DFT results

BiCoO3 (space group Pnma, orthorhombic) / r2SCAN+U / largest atomic moment 2.90 μB / magnetisation 0.00 T / lead of parallel spins over the best other order -91 meV per magnetic atom [expt.: BiCoO3 (tetragonal, P4mm): ordered moment = 3.24 μB (for Co)]
NbSeS (space group P-3m1, trigonal) / DFT (PBE) / largest atomic moment 0.05 μB / magnetisation 0.02 T / size of the spin polarisation at Fermi level 12 % / lead of parallel spins over the best other order 0.0 meV per magnetic atom
Ni2Np3B2N3 (space group I4/mmm, tetragonal) / DFT (r2SCAN) / largest atomic moment 3.04 μB / magnetisation 1.04 T / size of the spin polarisation at Fermi level 25 % / lead of parallel spins over the best other order 14 meV per magnetic atom
IrSi2 (space group P4/mmm, tetragonal) / DFT (r2SCAN) / largest atomic moment 0.34 μB / magnetisation 0.12 T / size of the spin polarisation at Fermi level 44 % / lead of parallel spins over the best other order 8 meV per magnetic atom
Ti4CrSn3 (space group P-31m, trigonal) / DFT (r2SCAN) / largest atomic moment 2.72 μB / magnetisation 0.07 T / size of the spin polarisation at Fermi level 31 % / lead of parallel spins over the best other order 17.5 meV per magnetic atom
CoNi2Ga3 (space group P-3m1) / DFT (r2SCAN) / largest atomic moment 1.26 μB / magnetisation 0.00 T / size of the spin polarisation at Fermi level 0.0 % / lead of parallel spins over the best other order -9 meV per magnetic atom
Ba2IrI2 (space group P-3m1) / vdW-DF-cx (remark: the magnetic order is undecided) / largest atomic moment 0.98 μB / magnetisation 0.06 T / size of the spin polarisation at Fermi level 100 % / lead of parallel spins over the best other order 0.0 meV per magnetic atom
PrZrGe (space group I4/mmm) / r2SCAN+rVV10 (remark: 4f moments left out) / largest atomic moment 0.55 μB / magnetisation 0.25 T / size of the spin polarisation at Fermi level 15 % / lead of parallel spins over the best other order 32 meV per magnetic atom
NaNi2MnO6 (space group C2, monoclinic) / DFT (r2SCAN) / largest atomic moment 2.47 μB / magnetisation 0.00 T / lead of parallel spins over the best other order -32 meV per magnetic atom
CoNi4Ga5 (space group R-3m, rhombohedral) / DFT (r2SCAN) / largest atomic moment 1.15 μB / magnetisation 0.12 T / size of the spin polarisation at Fermi level 2 % / lead of parallel spins over the best other order 7 meV per magnetic atom
Dy6Ni16Ga7 (space group Fm-3m, cubic) / DFT (r2SCAN) (remark: 4f moments left out) / largest atomic moment 0.14 μB / magnetisation 0.05 T / size of the spin polarisation at Fermi level 5 % / lead of parallel spins over the best other order 6 meV per magnetic atom
ZrTi2Ge (space group P4/mmm, tetragonal) / DFT (r2SCAN) (remark: the magnetic order is undecided) / largest atomic moment 0.77 μB / magnetisation 0.00 T / size of the spin polarisation at Fermi level 11 %
MnClF (space group P4/mmm, tetragonal) / r2SCAN+rVV10 / largest atomic moment 3.95 μB / magnetisation 0.00 T / lead of parallel spins over the best other order -74.6 meV per magnetic atom
Ir4Cd2B3 (space group P-3m1, trigonal) / r2SCAN+rVV10 (remark: the magnetic order is undecided) / largest atomic moment 0.14 μB / magnetisation 0.06 T / size of the spin polarisation at Fermi level 14 % / lead of parallel spins over the best other order 3 meV per magnetic atom
DyFe2Si2 (space group I4/mmm, tetragonal) / DFT (r2SCAN) (remark: 4f moments left out) / largest atomic moment 2.60 μB / magnetisation 0.75 T / size of the spin polarisation at Fermi level 12 % / lead of parallel spins over the best other order 38 meV per magnetic atom
ReOsSi3 (space group P-4c2, tetragonal) / DFT (r2SCAN) (remark: the magnetic order is undecided) / largest atomic moment 0.31 μB / magnetisation 0.11 T / size of the spin polarisation at Fermi level 6 % / lead of parallel spins over the best other order 3 meV per magnetic atom
Ru2VSi (space group Fm-3m) / DFT (r2SCAN) (remark: the magnetic order is undecided) / largest atomic moment 0.94 μB / magnetisation 0.00 T / size of the spin polarisation at Fermi level 0.0 % / lead of parallel spins over the best other order -3 meV per magnetic atom
LiCrS2 (space group P-3m1, trigonal) / r2SCAN+rVV10 / largest atomic moment 2.67 μB / magnetisation 0.00 T / lead of parallel spins over the best other order -14 meV per magnetic atom [expt.: ordered moment = 2.26 μB (for Cr, by neutron scattering)]
HfHg (space group P4/mmm, tetragonal) / r2SCAN+rVV10 / largest atomic moment 0.35 μB / magnetisation 0.16 T / size of the spin polarisation at Fermi level 27 % / lead of parallel spins over the best other order 5 meV per magnetic atom
NpPd2Ge2 (space group I4/mmm, tetragonal) / DFT (r2SCAN) / largest atomic moment 3.84 μB / magnetisation 0.00 T / size of the spin polarisation at Fermi level 0.0 % / lead of parallel spins over the best other order -18 meV per magnetic atom
Hf4Rh4Hg3 (space group I4mm, tetragonal) / r2SCAN+rVV10 / largest atomic moment 0.23 μB / magnetisation 0.03 T / size of the spin polarisation at Fermi level 2 % / lead of parallel spins over the best other order 11 meV per magnetic atom
KGdBr4 (space group P2/m, monoclinic) / r2SCAN+rVV10 / largest atomic moment 6.97 μB / magnetisation 0.00 T / lead of parallel spins over the best other order -1 meV per magnetic atom
UAu4Zn2 (space group I4/mmm, tetragonal) / DFT (r2SCAN) / largest atomic moment 2.48 μB / magnetisation 0.00 T / size of the spin polarisation at Fermi level 0.0 % / lead of parallel spins over the best other order -18 meV per magnetic atom
Y2MgNiCd (space group Cmcm, orthorhombic) / DFT (r2SCAN) / largest atomic moment 0.36 μB / magnetisation 0.00 T / size of the spin polarisation at Fermi level 0.0 % / lead of parallel spins over the best other order -5 meV per magnetic atom